Computed values

intermetallic Ir3Ni [I4/mmm, no. 139], (100) slab, 5.6 Å film; optPBE-vdW (remark: doubtful: it includes the strain energy of another functional's geometry); surface energy per unit area: 2.78 J/m^2
BiBr3 [R-3]; HSE06+D3(BJ); cell volume per atom: 33.8 A^3/atom [measured: BiBr3 (C2/m): volume = 36.37 Å³/atom (diffraction)]
hafnium vanadium germanide (Hf2VGe2) [P4/mbm, no. 127]; HSE06 hybrid DFT; cell volume per atom: 17.1 A^3/atom
Li4CuNBr2 [Immm, no. 71], (100) slab, 3.6 Å film; r2SCAN meta-GGA; average nearest-neighbor distance: 2.009 Å; vertical distance between the film's topmost and bottommost nuclei: 4.487 Å; closest atom–atom distance: 1.740 Å
manganese cobalt selenide (MnCo2Se6) [C2/m, no. 12]; MACE-MPA-0 (machine-learned potential) (remark: doubtful: it includes the strain energy of another functional's geometry); formation energy from the elements: -0.35 eV per atom
Cu3Sn [Pm-3m], (111) surface, 4.4 Å film; r2SCAN+SOC; surface energy per unit area: 0.87 J/m^2
gallium aluminum selenide (GaAlSe3), neutral Al on the Ga site in a sheet, 30-atom cell; DFT-LDA (remark: doubtful); electron affinity: 4.51 eV
potassium gold iodide (K2AuI5) [C2/m, no. 12]; r2SCAN meta-GGA (remark: doubtful); CBM effective mass: 0.15 m0
Ge10Si5C [P1], neutral Ge vacancy (site 10 of 10), 32-atom cell; rev-vdW-DF2; DOS near EF (about ±0.4 eV): 0.106 states/eV per atom
intermetallic Zr3Pt2AuAl3 [P-62m, no. 189]; DFT (PBEsol); DOS near EF (about ±0.2 eV): 0.513 states/eV per atom; polycrystalline shear modulus in the Voigt-Reuss-Hill approximation: 62.82 GPa; E_Hill: 166.4 GPa; single-crystal elastic constant C11: 231.6 GPa; single-crystal elastic constant C12: 98.40 GPa; single-crystal elastic constant C13: 139.4 GPa
Ta2Nb2CN3 [P-3m1]; HSE06 hybrid DFT; DOS near EF (about ±0.2 eV): 0.302 states/eV per atom
Co2Cu5Al5 [P3m1], Pt substituting for Co (next to 6 Al and 6 Co), 16.7% Pt; r2SCAN meta-GGA; a: 2.715 Å; c: 24.26 Å; average distance from the dopant site to its 12 nearest neighbors: 2.626 Å; relative change in volume per atom: 1.516 %